First-principles data

Compound, Space group, Case, Theory, Remark, Result, measured
Al, -, -, PBEsol, -, DOS within ~0.2 eV of EF 0.408 states/eV per atom; polycrystalline shear modulus in the Voigt-Reuss-Hill approximation 30.53 GPa; VRH-averaged elastic modulus E 81.58 GPa; total energy with respect to the P63/mmc structure -13.98 meV per atom; Voigt-Reuss-Hill Poisson ratio ν_VRH 0.336; longitudinal acoustic velocity (polycrystalline average) 6.673 km/s, "shear modulus 26 GPa (typical value), Young's modulus 70 GPa (fcc), Poisson's ratio 0.345 (293 K, isotropic aggregate), longitudinal speed of sound 6.42 km/s (298 K)"
CoGeNiSi, Pm, "(001) biaxial strain, ε = +1%", PBE, -, atomic volume 13.0 Å³ per atom, -
InGa2P2Sb, P3m1, -, r2SCAN, -, DOS within ~0.2 eV of EF 0.087 states/eV per atom, -
Cd3S2Se, P2/m, -2.4% biaxial strain in the (001) plane, PBEsol, -, maximum distance from Cd to its first-shell neighbors 2.773 Å; out-of-plane strain normal to (001) 2.336 %, -
S, P3221, -, SevenNet-0 (machine-learned potential), doubtful: it relaxed to a cell whose proportions differ from the given one's by over 8%; without LO-TO splitting, top zone-centre optical mode 442 1/cm, "S (orthorhombic (rhombic), Fddd): highest zone-centre phonon 473 cm⁻¹ (polycrystal, 300 K, Raman-active Ag internal mode, Raman scattering)"
HfO8Ti2Zr, C222, "(001) biaxial strain, ε = +3%", PW91, doubtful, average electron effective mass 0.85 m_0, -
orthorhombic GeNi, -, "(001) biaxial strain, ε = +2%", PBEsol, -, atomic volume 13.3 Å³ per atom, unstrained GeNi (Pnma): volume 13.40 Å³/atom (diffraction)
InAg3Li4S4, P-43m, -, PBEsol, -, atomic volume 19.0 Å³ per atom, -
Ru3Si3VZr2, Amm2, "(001) biaxial strain, ε = -2.4%", PBE, -, DOS within ~0.2 eV of EF 0.680 states/eV per atom; DOS spin polarization near EF 1.37 %; maximum spin magnetic moment on a single atom 0.391 μ_B; E_strained − E_unstrained 19.74 meV per atom; direction-averaged in-plane stress σip (positive for tension) -8.465 GPa, -
BaO6RuSrTi, P4mm, -, LDA, -, DOS within ~0.2 eV of EF 0.395 states/eV per atom, -
Bi2Mg4Se, P4/mmm, -, LDA, -, atomic volume 27.0 Å³ per atom, -
Co6Ge5SiTi, P6mm, -, MS2, -, magnetization M 0.07 Bohr magnetons per atom, -
Si2CN4, Aea2, "+2% biaxial strain in the (001) plane, other dimensions held", PET-OMAD-S (machine-learned potential), -, E_strained − E_unstrained 14.17 meV per atom; direction-averaged in-plane stress σip (positive for tension) 8.332 GPa, -
Ge5Si7, P3m1, "under uniaxial strain of +2% in the [1-100] direction, other dimensions fixed", HSE06, -, calculated bandgap energy 0.65 eV, -
SrPbZr2O6, I-42m, +3% biaxial strain in the (001) plane, PBEsol, -, atomic volume 14.4 Å³ per atom, -
GaIn2PSb2, I-4m2, -1% strain applied along the [001] axis, PBE0, -, calculated Eg^dir 1.041 eV, -